Task: estimate the r²SCAN+rVV10 with HSE06 band edges result for a tetragonal niobium arsenide (101)/orthorhombic silicon diselenide (010) stack, coincidence cell 2 (remark: this method failed a lab check: a barrier's change between two metals on one substrate).
Answer: electron injection barrier 0.936 eV and hole injection barrier 1.72 eV

Q: What does r²SCAN+rVV10 with HSE06 band edges give for an indium oxybromide/WSi$_2$N$_4$ heterobilayer?
A: The conduction band lineup (InOBr measured from WSi$_2$N$_4$) is -1.37 eV.

Q: What does r²SCAN+rVV10 with HSE06 band edges give for R-3m NaYS2(10-14) on Fd-3m Ge(100)?
A: The valence band lineup (NaYS$_2$ measured from Ge) is -2.63 eV and the conduction band lineup (NaYS$_2$ measured from Ge) is -0.116 eV.

Task: estimate the r²SCAN+rVV10 result for ReO3-type scandium fluoride (110) grown on tetragonal tin dioxide (110), coincidence cell 2.
Answer: work per unit area to separate the interface into two free surfaces 1.60 J/m², shortest interfacial contact distance 2.01 Å and dipole potential step across the interface -0.228 eV

Q: What does r²SCAN+rVV10 give for cubic FeNi$_3$(100) grown on silica(001) (P4$_1$2$_1$2)?
A: The shortest interfacial contact distance is 1.94 Å and the dipole potential step across the interface is -1.67 eV.

Task: estimate the r²SCAN result for ZrAs (Fm$\bar{3}$m, no. 225).
Answer: theoretical bandgap energy 0.0 eV
In experiments on ZrAs (P63/mmc), the band gap is 0 eV (metallic, no gap).

Task: estimate the r²SCAN+rVV10 result for Cmmm Ta5B6(010) on P-4m2 CdZnTe2(001) [zincblende (100)].
Answer: shortest interfacial contact distance 2.06 Å

Task: estimate the r²SCAN+rVV10 with HSE06 band edges result for tetragonal Si$_3$Ge(112) [diamond structure (110)]/bixbyite dysprosium oxide (110) (remark: 4f levels left out).
Answer: valence band lineup (Si$_3$Ge measured from Dy$_2$O$_3$) 3.56 eV and conduction band lineup (Si$_3$Ge measured from Dy$_2$O$_3$) -1.11 eV

Task: estimate the r²SCAN+rVV10 result for B1 neodymium monosulfide (100) grown on cubic barium selenide (100).
Answer: shortest interfacial contact distance 3.17 Å and dipole potential step across the interface 0.0875 eV

Q: What does r²SCAN+rVV10 give for trigonal Ni$_2$In$_3$(10$\bar{1}$0) grown on hexagonal aluminum nitride (10$\bar{1}$0) (remark: this method failed a lab check: work of separation)?
A: The work per unit area to separate the interface into two free surfaces is 1.77 J/m².

Task: estimate the r²SCAN+rVV10 with HSE06 band edges result for kesterite-type Cu$_2$ZnGeTe$_4$(001)/cubic barium magnesium tungstate (100).
Answer: valence band lineup (Cu$_2$ZnGeTe$_4$ measured from Ba$_2$MgWO$_6$) 2.45 eV and conduction band lineup (Cu$_2$ZnGeTe$_4$ measured from Ba$_2$MgWO$_6$) -1.45 eV

Q: What does r²SCAN+rVV10 give for cubic titanium nitride (100) grown on monoclinic Pt$_6$Si$_5$(001)?
A: The work per unit area to separate the interface into two free surfaces is 1.82 J/m², the shortest interfacial contact distance is 1.84 Å and the contact potential is -2.21 eV.

Task: estimate the r²SCAN+rVV10 result for Fm-3m HoAs(100) on Fm-3m MgO(100).
Answer: shortest interfacial contact distance 2.53 Å and dipole potential step across the interface 1.61 eV

Task: estimate the HSE06 with spin–orbit coupling result for the In$_{0.0625}$Al$_{0.25}$Ga$_{0.6875}$N/Ga$_{0.8125}$Al$_{0.1875}$N heterojunction, (0001) orientation, at the in-plane lattice constant of GaN (remark: this method failed a lab check: barrier for holes).
Answer: valence band lineup (In0.0625Al0.25Ga0.6875N measured from Ga0.8125Al0.1875N) 3.09e-05 eV

Q: What does HSE06 with spin–orbit coupling give for the gallium antimonide/indium arsenide heterojunction, (001) orientation, at the in-plane lattice constant of InAs$_{0.8125}$P$_{0.1875}$?
A: The conduction band lineup (InAs measured from GaSb) is -0.939 eV, the valence band lineup (GaSb measured from InAs) is 0.610 eV, the theoretical bandgap of GaSb is 0.634 eV and the theoretical bandgap of InAs is 0.306 eV.
When the interface of GaSb with InAs is measured, the conduction band offset is 0.92 eV (in size) and the valence band offset is 0.51 eV (in size, InAs grown on GaSb).

Q: What does r²SCAN+rVV10 give for B3 aluminum antimonide (100) grown on tetragonal bismuth oxyfluoride (001), coincidence cell 2?
A: The work per unit area to separate the interface into two free surfaces is 0.781 J/m², the shortest interfacial contact distance is 1.82 Å and the dipole potential step across the interface is 1.74 eV.

Task: estimate the r²SCAN+rVV10 with HSE06 band edges result for R-3m KPrTe2(10-14) on F-43m InP(110) (remark: 4f levels left out).
Answer: valence band lineup (KPrTe$_2$ measured from InP) 0.0890 eV and conduction band lineup (KPrTe$_2$ measured from InP) 0.308 eV

Q: What does r²SCAN+rVV10 give for orthorhombic platinum silicide (100) grown on spinel zinc rhodium oxide (111) (remark: this method failed a lab check: work of separation)?
A: The work per unit area to separate the interface into two free surfaces is 3.50 J/m².

Q: What does r²SCAN+rVV10 with HSE06 band edges give for Pbca PdS2(001) on Pm-3m BaSnO3(110)?
A: The valence band lineup (PdS$_2$ measured from BaSnO$_3$) is 2.51 eV and the conduction band lineup (PdS$_2$ measured from BaSnO$_3$) is 0.829 eV.

Task: estimate the r²SCAN+rVV10 result for cubic PdCu$_3$(100) grown on rhombohedral sodium yttrium sulfide (10$\bar{1}$4) (remark: this method failed a lab check: work of separation).
Answer: work per unit area to separate the interface into two free surfaces 1.29 J/m²

Task: estimate the HSE06 with spin–orbit coupling result for the AlSb$_{0.4375}$As$_{0.5625}$/aluminum arsenide heterojunction, (001) orientation, at the in-plane lattice constant of AlAs$_{0.8125}$Sb$_{0.1875}$.
Answer: conduction band lineup (AlAs measured from AlSb0.4375As0.5625) -0.120 eV, valence band lineup (AlSb0.4375As0.5625 measured from AlAs) 0.573 eV, theoretical bandgap of AlSb0.4375As0.5625 1.39 eV and theoretical bandgap of AlAs 1.84 eV

Task: estimate the HSE06 with r²SCAN's spin-orbit shift result for a magnesium bromide/platinum dioxide heterobilayer.
Answer: theoretical bandgap of PtO$_2$ 3.43 eV and theoretical bandgap of MgBr$_2$ 5.90 eV

Q: What does r²SCAN+rVV10 give for P21/c MoO2(010) on P6422 TaSi2(0001)?
A: The work per unit area to separate the interface into two free surfaces is 2.49 J/m², the shortest interfacial contact distance is 1.70 Å and the contact potential is 1.86 eV.

Task: estimate the r²SCAN result for Y$_2$Ge (Cmcm, no. 63).
Answer: total magnetic moment per atom 0.0 μB/atom

Q: What does r²SCAN+rVV10 give for cubic lanthanum(110) grown on orthorhombic platinum silicide (101)?
A: The work per unit area to separate the interface into two free surfaces is 3.22 J/m², the shortest interfacial contact distance is 2.96 Å and the contact potential is -2.21 eV.

Task: estimate the a dielectric-dependent hybrid with spin–orbit coupling result for the β-Al$_{0.25}$In$_{0.5}$Ga$_{1.25}$O$_3$/β-Al$_{0.25}$In$_{0.25}$Ga$_{1.5}$O$_3$ heterojunction, (010) orientation, at the in-plane lattice constant of β-Ga$_2$O$_3$.
Answer: conduction band lineup (β-Al$_{0.25}$In$_{0.25}$Ga$_{1.5}$O$_3$ measured from β-Al$_{0.25}$In$_{0.5}$Ga$_{1.25}$O$_3$) 0.315 eV, theoretical bandgap of β-Al$_{0.25}$In$_{0.5}$Ga$_{1.25}$O$_3$ 4.58 eV and theoretical bandgap of β-Al$_{0.25}$In$_{0.25}$Ga$_{1.5}$O$_3$ 5.02 eV

Task: estimate the r²SCAN result for an a-P$_{0.8}$La$_{0.2}$O$_{2.3}$ gate dielectric on gallium nitride (remark: a learned potential made the glass).
Answer: density ρ of the insulating film 2.72 g/cm3 and electronic dielectric constant of the gate insulator 2.27

Q: What does r²SCAN+rVV10 with HSE06 band edges give for orthorhombic platinum dioxide (010)/hexagonal boron nitride (0001)?
A: The valence band lineup (PtO$_2$ measured from BN) is -0.612 eV and the conduction band lineup (PtO$_2$ measured from BN) is -4.02 eV.

Q: What does r²SCAN+rVV10 give for orthorhombic HfSrO$_3$ (Pnma, no. 62)?
A: The work of adhesion to Ag(111) (r2SCAN+rVV10) is 0.92 J/m² and the wetting ratio with the silver (111) surface calculated using r2SCAN with the rVV10 van der Waals correction is 0.39.

Task: estimate the r²SCAN+rVV10 result for Fm-3m Al(100) on P4/nmm BiOI(001).
Answer: shortest interfacial contact distance 3.52 Å and dipole potential step across the interface -0.239 eV

Task: estimate the HSE06 with spin–orbit coupling result for the Si$_{0.78125}$Ge$_{0.125}$Sn$_{0.09375}$/Ge$_{0.75}$Si$_{0.25}$ heterojunction, (001) orientation, at the in-plane lattice constant of Ge$_{0.96875}$Sn$_{0.03125}$.
Answer: conduction band lineup (Ge0.75Si0.25 measured from Si0.78125Ge0.125Sn0.09375) 0.376 eV, valence band lineup (Si0.78125Ge0.125Sn0.09375 measured from Ge0.75Si0.25) -0.214 eV, theoretical bandgap of Si$_{0.78125}$Ge$_{0.125}$Sn$_{0.09375}$ 0.549 eV and theoretical bandgap of Ge0.75Si0.25 0.710 eV

Task: estimate the r²SCAN+rVV10 result for rhombohedral Ti$_5$Al$_2$C$_3$(0001) grown on monoclinic Lu$_2$WO$_6$(101) (remark: this method failed a lab check: work of separation).
Answer: work per unit area to separate the interface into two free surfaces 3.55 J/m²